DFT results

Formula & Symmetry & Theory & Remark & Result & observed \\
\hline
dipotassium peroxide (K$_{2}$O$_{2}$) & Cmce, orthorhombic & RPBE & - & unit-cell parameter a 6.988 angstrom; b-axis length 7.258 angstrom; c lattice constant 6.706 angstrom & a = 6.736, b = 7.001, c = 6.479 Å (diffraction, on the paper's own axes) \\
Ag$_{2}$Gd & I4/mmm, tetragonal & r2SCAN+D3 & - & m$_{spin}$(Gd) 7.14 μ_B & - \\
chalcopyrite copper indium disulfide & - & r2SCANh & - & formation energy from the elements -0.69 eV per atom & formation enthalpy -221.7 kJ/mol \\
fluorite-type Ga$_{2}$Au & - & vdW-DF3-opt2 & - & B$_{0}$ 71 GPa & - \\
brannerite-type magnesium metavanadate & - & revTPSS & - & volume per atom 11.1 Å^3/atom & volume 11.28 Å³/atom (diffraction) \\
OsO2 & P42/mnm & RPBE & - & unit-cell parameter a 4.543 angstrom; c lattice constant 3.217 angstrom & a = 4.52, c = 3.2 Å (C4 (rutile) type) \\
tephroite (dimanganese silicate) & - & PBE0 & - & θ$_{D}$ 521 K & Debye temperature 535 K (300 K, from elastic constants, derived from measured elastic moduli at T) \\
BaKB$_{5}$O$_{9}$ & P2$_{1}$/c, monoclinic & optB88-vdW & - & unit-cell parameter a 6.710 angstrom; b-axis length 14.485 angstrom; c lattice constant 8.393 angstrom; ∠(a, c) 104.80 deg & - \\
α-MoSi2 & I4/mmm & HSEsol & - & unit-cell parameter a 3.175 angstrom; c lattice constant 7.768 angstrom & a = 3.19, c = 7.83 Å (C11b) \\
xenotime holmium(III) phosphate & - & rVV10 & - & unit-cell parameter a 6.920 angstrom; c lattice constant 6.086 angstrom & a = 6.877, c = 6.018 Å (xenotime, single crystal, single-crystal X-ray diffraction) \\
PtLa & Cmcm, orthorhombic & HSE06 & - & volume per atom 25.4 Å^3/atom & - \\
NaH3Se2O6 & P21/c & rev-vdW-DF2 & - & theoretical energy band gap 4.07 eV & optical gap 4.9 eV (single crystal, 298 K, approximate value, optical absorption edge) \\
Fe$_{2}$Ge$_{3}$ & P-4c2, tetragonal & HSEsol & - & theoretical minimum direct energy gap 0.37 eV & - \\
RhCeAs & Pnma, orthorhombic & r2SCAN+rVV10, Reuss's bound, as under hydrostatic pressure & - & B$_{0}$ 93 GPa & bulk modulus 70 GPa (250 K, synchrotron powder XRD in a diamond anvil cell to 2.5 GPa) \\
dolomite calcium magnesium dicarbonate & - & r2SCANh & - & formation energy from the elements -2.34 eV per atom & formation enthalpy -2326.3 kJ/mol (298.15 K) \\
delafossite copper(I) chromite & - & rVV10 & - & unit-cell parameter a 2.982 angstrom; c lattice constant 17.424 angstrom & a = 2.973, c = 17.086 Å (delafossite 3R, ceramic, 300 K, hexagonal setting, powder XRD) \\
cobalt diphosphide (CoP$_{2}$) & P2$_{1}$/c, monoclinic & r2SCAN+D4 & - & volume per atom 12.8 Å^3/atom & - \\
rock-salt rubidium iodide & - & BLYP & - & theoretical minimum direct energy gap 3.63 eV & band gap 6.1 eV (rocksalt) \\
NaCl-type baria & - & r2SCAN+D4 & - & TO phonon frequency at Γ 106 1/cm & zone-centre TO phonon 146 cm⁻¹ \\
PrAlO3 & R-3c & HSEsol & - & volume per atom 10.5 Å^3/atom & volume 10.78 Å³/atom (diffraction) \\
holmium orthocobaltite (HoCoO$_{3}$) & Pnma, orthorhombic & HSE06 & - & formation energy from the elements -2.53 eV per atom & - \\
Ti$_{3}$GeC$_{2}$ MAX phase & - & revPBE & without LO-TO splitting & highest-frequency Γ mode without LO–TO splitting 648 1/cm & highest zone-centre phonon 664 cm⁻¹ (highest Raman-active mode, A1g, Raman spectroscopy) \\
filled skutterudite Ru$_{4}$LaP$_{12}$ & - & revTPSS & - & formation energy from the elements -0.69 eV per atom & - \\
Rb$_{4}$GeP$_{4}$S$_{12}$ & C2/c, monoclinic & r2SCAN+D3 & - & formation energy from the elements -0.82 eV per atom & - \\